According to DFT (LDA), Ga2NP [R-3m, rhombohedral] has a density of electronic states g(E) within roughly 0.2 eV on either side of the Fermi level of 0.279 states/eV per atom and a Fermi velocity averaged over the Fermi surface of 8.806 10⁵ m/s.
At the MACE-MPA-0 (machine-learned potential) level, Mn6SiGeC2 [P4/mmm, tetragonal] shows a modulus of rigidity (Hill average) of 64.33 GPa, a Young's modulus (Voigt–Reuss–Hill average) of 161.6 GPa, an elastic constant C11 of 233.4 GPa, an elastic constant C12 of 47.69 GPa, an elastic constant C13 of 46.84 GPa and an elastic constant C33 of 243.8 GPa.
According to rev-vdW-DF2, PbBrI [R3m, rhombohedral] ((0001) biaxial strain, ε = +1.2%) has an a-axis lattice constant of 4.550 Å, a c-axis length of 19.79 Å, a density of 5.813 g/cm^3, an average nearest-neighbor distance of 3.133 Å, a shortest Br nearest-neighbour distance of 3.075 Å and a largest Br–ligand distance in the first coordination shell of 3.075 Å.
According to DFT-PBE, CdMnO2 (cadmium manganese oxide) [R-3m, rhombohedral] ((0001) biaxial strain, ε = +1.2%) has a magnetic moment of 1.2 μ_B/atom.
At the PET-OMat-S (machine-learned potential) level, γ'-MoC shows a cell volume per atom of 10 Å³/atom.
At the rVV10 level, PdSeS [P2_1/c, monoclinic] (uniaxially strained by +1% along [001], zero transverse strain) shows a strain energy of 0.216 meV atom⁻¹ and a uniaxial stress (tension positive) of 0.288 GPa.
According to DFT-r2SCAN, W3C [Pnma] has a density of electronic states g(E) within roughly 0.4 eV on either side of the Fermi level of 0.395 states/eV per atom.
At the PBE+D3(BJ) level, MgP2TiS6 [C2, monoclinic] (remark: not the ground state) shows a density of 2.774 g/cm^3, an average nearest-neighbor distance of 2.158 Å, an a-axis lattice constant of 5.999 Å, a cell length b of 10.39 Å, a c-axis length of 6.578 Å and a β angle of the conventional unit cell of 107.6 °.
According to MACE-MPA-0 (machine-learned potential), CdSnS2 (cadmium tin sulfide) [P4/mmm, tetragonal] (remark: without LO-TO splitting) has a highest Γ-point phonon frequency of 181 cm⁻¹.
At the DFT-PBE level, Co3NiSi4 (cobalt nickel silicide) [R3, rhombohedral] ([0001] axis strained uniaxially by +1.2%) shows a density of electronic states g(E) within roughly 0.2 eV on either side of the Fermi level of 0.391 states/eV per atom.
At the PBEsol+D3 level, AlGaPAs [R3m, rhombohedral] (remark: doubtful) shows a CBM effective mass of 0.12 mₑ.
According to MACE-MPA-0 (machine-learned potential), intermetallic Mn2CuAgIn8 [P422, tetragonal] has a modulus of rigidity (Hill average) of 19.96 GPa, a Young's modulus (Voigt–Reuss–Hill average) of 53.20 GPa, an elastic constant C11 of 76.39 GPa, an elastic constant C12 of 46.02 GPa, an elastic constant C13 of 38.94 GPa and an elastic constant C33 of 76.18 GPa.
At the PBE+D4 level, In3P2As [Imm2] shows a calculated electronic band gap of 0.2 eV.
At the DFT (LDA) level, rock-salt SnS shows a cell volume per atom of 23 Å³/atom. When SnS (Fm-3m) is measured, the volume is 24.39 Å³/atom (diffraction).
At the DFT-PBEsol level, ZrNb3CN3 [Pm, monoclinic] ((001) biaxial strain, ε = +2.4%) shows a density of electronic states g(E) within roughly 0.2 eV on either side of the Fermi level of 0.437 states/eV per atom, a strain energy of 23.84 meV atom⁻¹ and an average in-plane normal stress (+ tensile, − compressive) of 14.20 GPa.
At the DFT-PBE level, Pd3Ag3Sn2 [Pmm2] (+2% biaxial strain in the (001) plane) shows a largest Sn–ligand distance in the first coordination shell of 3.025 Å and a strain perpendicular to the (001) plane of -2.539 %.